DFT (LDA) run on trigonal CdCu2O4Sn in P-3m1 (remark: doubtful: the average over energy may be far from the value at the Fermi level itself, and can even change the other way) finished: electronic density of states near the Fermi level (within about 0.2 eV) = 0.535 states/eV per atom
SevenNet-0+D3(BJ) (machine-learned potential) run on hexagonal Bi2GaInO6 in P-6m2 finished: mean atomic volume = 14.5 Å3/atom
GFN1-xTB (tight binding) run on 3C-CSi in F-43m, +0.75% uniaxial strain along [110] finished: mean atomic volume = 11.3 Å3/atom [experimental value: unstrained CSi (F-43m): volume 10.35 Å³/atom (diffraction)]
DFT-PBE run on tetragonal Al2PSb in P-4m2, -2.4% uniaxial strain along [100] finished: calculated band gap = 0.48 eV
DFT (LDA) run on Nb4SSe4Te3, sheet finished: lattice parameter a = 6.876 Å, ⟨dNN⟩ = 2.563 Å, thickness d from the bottommost to the topmost atom = 3.554 Å, shortest Se–neighbor distance in the first coordination shell = 2.555 Å, distance from Se to its farthest first-shell neighbor = 2.584 Å
DFT (LDA) run on cubic AgSb3 in Pm-3m (remark: doubtful: it includes the strain energy of another functional's geometry) finished: formation energy = 0.35 eV per atom
DFT-PBEsol run on NbSSe, sheet, -3% biaxial strain in its plane finished: ⟨dNN⟩ = 2.478 Å, thickness d from the bottommost to the topmost atom = 3.294 Å, shortest S–neighbor distance in the first coordination shell = 2.430 Å, distance from S to its farthest first-shell neighbor = 2.430 Å
DFT-PBEsol run on trigonal AlCoCu in P3m1 finished: magnetic moment per atom = 0.36 μ_B/atom